Computed values

crystal; space group; case; theory; result; experiment
NaNCO; R3m; +2% biaxial strain in the (0001) plane, other dimensions held; r2SCAN meta-GGA; "hole mass (harmonic mean over directions) 2.458 m_e; energy relative to the unstrained cell 1.372 meV/atom; mean in-plane stress, positive in tension 1.020 GPa"; -
AgCu2Sn; P-6m2; -; DFT (PBE); volume 18.3 Å³/atom; -
SnSi3; Fmm2; (001) in-plane biaxial strain of +0.5%; DFT (PBEsol); "shear modulus (Hill average) 34.26 GPa; Young's modulus (Hill average) 87.90 GPa; energy relative to the unstrained cell 0.440 meV/atom; mean in-plane stress, positive in tension 0.632 GPa; Poisson's ratio (Hill average) 0.283; longitudinal speed of sound in a polycrystal 5.753 km/s"; -
Ta2CoNi; Pmmm; -; r2SCAN meta-GGA; volume 13.9 Å³/atom; -
Ti2Ag; I4/mmm; -; DFT-LDA; "density of states within about 0.2 eV of the Fermi level 0.777 states/eV per atom; mean Fermi velocity 3.196 10⁵ m/s"; -
antifluorite Na2Te; -; -; DFT-LDA; volume 30.0 Å³/atom; volume = 32.60 Å³/atom (diffraction)
RhCuAl; F-43m; -; r2SCAN meta-GGA; elastic Debye temperature 118.2 K; -
RuCoAl2; P4/mmm; -; PET-OMAD-S (machine-learned potential); volume 12.3 Å³/atom; -